DFT results

## CaGe2 [P6/mmm, no. 191]
LDA results
remark: doubtful: it includes the strain energy of another functional's geometry
E_f: -0.45 eV per atom

## ZnCa2N2 [I4/mmm, no. 139]
HSE06 results
computed minimum direct band gap: 1.989 eV
experiment: smallest direct gap = 1.9 eV (crystalline ZnCa2N2, powder)